{"formula": "MgCd₃S₂Se₂", "sg": "R3m, No. 160", "xc": "LDA", "average volume per atom [Å³ per atom]": 20.3}
{"formula": "CsCl-type RhIn", "sg": "Pm3̄m, No. 221", "xc": "PET-OMat-S (machine-learned potential)", "average volume per atom [Å³ per atom]": 17.0, "measured": "volume 16.32 Å³/atom (diffraction)"}
{"formula": "Ti3InN", "sg": "Pm-3m", "case": "-2% biaxial strain in the (001) plane", "xc": "rVV10", "average volume per atom [Å³ per atom]": 14.9}
{"formula": "Pb4GeSn3", "sg": "Amm2", "xc": "PET-MAD-S 1.6 (machine-learned potential)", "average volume per atom [Å³ per atom]": 36.7}
{"formula": "AuCuCoSn", "sg": "P3m1, No. 156", "case": "under 15 GPa", "xc": "HSEsol", "average volume per atom [Å³ per atom]": 14.9}
{"formula": "Cd₄N₂BrI", "sg": "R3̄m, No. 166", "xc": "optB88-vdW", "average volume per atom [Å³ per atom]": 20.2}
{"formula": "In3GaP3Sb", "sg": "R3m", "case": "-3% uniaxial strain along [1-100]", "xc": "r2SCAN+SOC", "average volume per atom [Å³ per atom]": 26.1}
{"formula": "BaMgS₂", "sg": "Pnma, No. 62", "xc": "PET-OMAD-S (machine-learned potential)", "average volume per atom [Å³ per atom]": 25.4}
{"formula": "ZrNbO₄F", "sg": "P222₁, No. 17", "xc": "SevenNet-l3i5 (machine-learned potential)", "average volume per atom [Å³ per atom]": 14.0}
{"formula": "YCu₄In", "sg": "F4̄3m, No. 216", "xc": "r2SCAN", "average volume per atom [Å³ per atom]": 15.4}
{"formula": "Y₂SbSe", "sg": "R3̄m, No. 166", "xc": "LDA", "average volume per atom [Å³ per atom]": 25.0}
{"formula": "AgTe₂S", "sg": "Cm, No. 8", "xc": "PET-MAD-S 1.6 (machine-learned potential)", "average volume per atom [Å³ per atom]": 26.8}
{"formula": "Fr2K3I2Br3", "sg": "C2/m", "xc": "r2SCAN+SOC", "average volume per atom [Å³ per atom]": 46.5}
{"formula": "Hf₄InB₂P", "sg": "P6̄m2, No. 187", "xc": "LDA", "average volume per atom [Å³ per atom]": 16.6}
{"formula": "Cs₆B₂SO₅", "sg": "Pm, No. 6", "xc": "PBEsol", "average volume per atom [Å³ per atom]": 32.3}
{"formula": "Ca₂HgZnS₄", "sg": "R3m, No. 160", "xc": "vdW-DF2", "average volume per atom [Å³ per atom]": 28.1}